Fe-Co-Cu compound Fe₂Co₃Cu₃ (P4mm, #99) | PET-OMat-S (machine-learned potential) | volume: 11 Å^3/atom
NiAs-type MnSe (P63/mmc), +2% biaxial strain in the (0001) plane | DFT (PBEsol) | volume: 18 Å^3/atom [observed: unstrained MnSe (P63mc): volume = 24.70 Å³/atom (diffraction)]
Al3AsSb2 (Imm2), +2.4% biaxial strain in the (001) plane | DFT-LDA | volume: 27 Å^3/atom
Co-Pt-Ni compound CoPtNi (Imm2, #44), -1% isotropic strain within the (001) plane | EAM (force field) | volume: 12 Å^3/atom
Sb₂Te₃ (R3̄m, #166), uniaxial strain ∥ [112̄0]: +0.75% | PET-OMAD-S+D3(BJ) (machine-learned potential) | volume: 30 Å^3/atom [observed: unstrained Sb2Te3 (R-3m): volume = 31.24 Å³/atom (diffraction)]
HgSe (mercury selenide) (P6₃/mmc, #194) | PBE+D3(BJ) | volume: 24 Å^3/atom [observed: HgSe (F-43m): volume = 27.98 Å³/atom (diffraction)]
Ga₄Al₂PAs₅ (Cm, #8) | GFN1-xTB (tight binding) | volume: 23 Å^3/atom
Si₂Ge (P6₃/mmc, #194) | DFT (PBE) | volume: 17 Å^3/atom
MgZnO₂ (magnesium zinc oxide) (P4mm, #99), uniaxial strain ∥ [001]: +1.5% | DFT (PBEsol) | volume: 10 Å^3/atom
AgGaTe2 (I-42d) | PET-OMAD-S (machine-learned potential) | volume: 30 Å^3/atom [observed: volume = 29.51 Å³/atom (diffraction)]
ZrSi₅N₈ (I4̄, #82) | PET-MAD-S 1.6 (machine-learned potential) | volume: 11 Å^3/atom
Cs₂Pb₂Br₃Cl₃ (R3̄m, #166), +1% isotropic strain within the (0001) plane | DFT (PBEsol) | volume: 38 Å^3/atom
Mn-Fe compound MnFe₃ (Pmm2, #25), +1.6% isotropic strain within the (010) plane | DFT (PBEsol) | volume: 10 Å^3/atom
β-NaS (P6₃/mmc, #194), +2% isotropic strain within the (0001) plane | r2SCAN meta-GGA | volume: 22 Å^3/atom [observed: unstrained NaS (R-3m): volume = 26.23 Å³/atom (diffraction)]
InGaN2 (P3m1), -1% biaxial strain in the (10-10) plane | DFT-LDA | volume: 13 Å^3/atom
InSb (indium antimonide) (P4/mmm, #123) | DFT (PBE) | volume: 30 Å^3/atom [observed: InSb (F-43m): volume = 34.12 Å³/atom (diffraction)]
Ga₅PAs₄ (I4̄, #82) | PET-OMat-S (machine-learned potential) | volume: 23 Å^3/atom
CdHgTe₂ (cadmium mercury telluride) (P3m1, #156), uniaxial strain ∥ [112̄0]: +1% | r2SCAN meta-GGA | volume: 36 Å^3/atom
InSbCl3I3 (P3) | MACE-MPA-0+D3(BJ) (machine-learned potential) | volume: 37 Å^3/atom
ZrTi₃Si₂Ge₂ (Pmmm, #47), at a pressure of 12 GPa | PET-OMat-S (machine-learned potential) | volume: 15 Å^3/atom
Sr₃Fe₂O₅ (strontium iron oxide) (Immm, #71), -1% isotropic strain within the (001) plane | DFT (PBEsol) | volume: 13 Å^3/atom
Hf2TaNbN4 (P3m1), P3m1 order with 10% unlike pairs | PET-MAD-S 1.6 (machine-learned potential) | volume: 11 Å^3/atom
HfZrSe4 (P-4m2) | DFT (PBE) | volume: 24 Å^3/atom
Ni₃ZnO₄ (nickel zinc oxide) (Pm3̄n, #223) | DFT (PBE) | volume: 10 Å^3/atom
ZrPdSe₄ (zirconium palladium selenide) (P2/m, #10) | vdW-DF | volume: 27 Å^3/atom
ZrSiO4 (C2) | DFT (PBE) | volume: 24 Å^3/atom [observed: ZrSiO4 (I41/amd): volume = 10.95 Å³/atom (diffraction)]
ScAl3O6 (R3), +3.6% uniaxial strain along [0001] | DFT (PBEsol) | volume: 9 Å^3/atom
SrCu₂O₂ (strontium copper oxide) (I4₁/amd, #141), +1% isotropic strain within the (110) plane | rigid-ion Morse (force field) (remark: doubtful: it relaxed to a cell whose proportions differ from the given one's by over 8%) | volume: 14 Å^3/atom
zinc blende GaSb (F4̄3m, #216) | RPBE+D4 | volume: 28 Å^3/atom
Ir₂CoNi₅Si₈ (iridium cobalt nickel silicide) (Pm, #6), +1.5% isotropic strain within the (001) plane | DFT (PBE) | volume: 13 Å^3/atom
W-Mo compound WMo (Cmmm, #65) | EAM (force field) | volume: 16 Å^3/atom
GaBP₂ (P4̄m2, #115) | PET-OMAD-S (machine-learned potential) | volume: 15 Å^3/atom